DFT results

Within SevenNet-l3i5 (machine-learned potential), In₄Sc₃Hf in I4/mmm (remark: without LO-TO splitting) is found to have an ω_max(Γ) of 204 cm⁻¹.
SnKH in Ama2 (-3% biaxial strain in the (001) plane, other dimensions held) was studied in LDA (remark: without LO-TO splitting), where its ω_max(Γ) equals 1504 cm⁻¹.
PNO2F6 in Cmmm was studied in SevenNet-0+D3(BJ) (machine-learned potential) (remark: without LO-TO splitting), where its ω_max(Γ) equals 2477 cm⁻¹.
Within PBEsol, dimagnesium silicate in P3̄m1 (+3% biaxial strain in the (0001) plane) (remark: without LO-TO splitting) is found to have an ω_max(Γ) of 947 cm⁻¹. As measured, unstrained Mg2SiO4 (spinel, Fd-3m) has a highest zone-centre phonon of 837 cm⁻¹ (powder, micro-Raman).
Within HSE06, Ga₂NiCuCa in I4̄m2 (remark: without LO-TO splitting) is found to have an ω_max(Γ) of 236 cm⁻¹.
Au₂PdBa in R3̄m was studied in HSE06 (remark: without LO-TO splitting), where its ω_max(Γ) equals 164 cm⁻¹.
Within r²SCAN, Zn₃Cd₃SeTe₅ in P3m1 (at 1.5 GPa) (remark: without LO-TO splitting) is found to have an ω_max(Γ) of 225 cm⁻¹.
IrCoLuGe₂ in I4̄m2 (-0.75% biaxial strain in the (001) plane) was studied in PBEsol (remark: without LO-TO splitting), where its ω_max(Γ) equals 308 cm⁻¹.
Sn₂CdPbTe₄ in P2/m (-2.4% uniaxial strain along [001]) was studied in PET-OMat-S (machine-learned potential) (remark: without LO-TO splitting), where its ω_max(Γ) equals 111 cm⁻¹.
Hf4PtPd in P4/mmm (+1.2% uniaxial strain along [001]) was studied in PBEsol (remark: without LO-TO splitting), where its ω_max(Γ) equals 173 cm⁻¹.
Al2ScPd2 in C2/m was studied in PBEsol (remark: without LO-TO splitting), where its ω_max(Γ) equals 353 cm⁻¹.
Within r²SCAN, m-hafnium(IV) oxide (+1.5% shear strain between [100] and [010]) (remark: without LO-TO splitting) is found to have an ω_max(Γ) of 772 cm⁻¹. In experiments on unstrained HfO2 (P21/c), the highest zone-centre phonon is 773 cm⁻¹ (Raman scattering).
zinc blende mercury(II) telluride (+2.4% biaxial strain in the (001) plane, other dimensions held) was studied in PET-MAD-S 1.6+D3(BJ) (machine-learned potential) (remark: without LO-TO splitting), where its ω_max(Γ) equals 95 cm⁻¹. Measurements on HgTe (zinc blende, F-43m) find a highest zone-centre phonon of 116 cm⁻¹ (film, 1.5 K, resonant Raman scattering).
Within r²SCAN, Ga₄InPAs₄ in R3m (+1.5% biaxial strain in the (0001) plane, other dimensions held) (remark: without LO-TO splitting) is found to have an ω_max(Γ) of 354 cm⁻¹.
Within r²SCAN, indium monoantimonide (remark: without LO-TO splitting) is found to have an ω_max(Γ) of 174 cm⁻¹. Experimentally, it has a highest zone-centre phonon of 184.8 cm⁻¹.
Within PBEsol, InKCl₃ in R3 (+0.5% biaxial strain in the (0001) plane) (remark: without LO-TO splitting) is found to have an ω_max(Γ) of 248 cm⁻¹.
GeSn₂S₆ in R3̄ was studied in HSE06+D3(BJ) (remark: without LO-TO splitting), where its ω_max(Γ) equals 376 cm⁻¹.
Within PET-OMat-S (machine-learned potential), C54 titanium digermanide in Fddd (-1% biaxial strain in the (100) plane) (remark: without LO-TO splitting) is found to have an ω_max(Γ) of 307 cm⁻¹.
Au₂Pt in P3̄m1 was studied in vdW-DF-C09 (remark: without LO-TO splitting), where its ω_max(Γ) equals 150 cm⁻¹.
Within rVV10, Ti3Se2S4 in C2/m (remark: without LO-TO splitting) is found to have an ω_max(Γ) of 337 cm⁻¹.
Eu4SSe2Te in Cmmm was studied in PBEsol (remark: without LO-TO splitting), where its ω_max(Γ) equals 216 cm⁻¹.
Within r²SCAN, AlIn₂NAs₂ in P3m1 (remark: without LO-TO splitting) is found to have an ω_max(Γ) of 688 cm⁻¹.
Within r²SCAN, Ti₈CN in Fm3̄m (remark: without LO-TO splitting) is found to have an ω_max(Γ) of 604 cm⁻¹.
lithium indium disulfide in I4/mcm was studied in PET-OMAD-S (machine-learned potential) (remark: without LO-TO splitting), where its ω_max(Γ) equals 354 cm⁻¹. Experiment gives LiInS2 (Pna21) a highest zone-centre phonon of 400 cm⁻¹ (at room temperature, by infrared reflectivity, on a single crystal).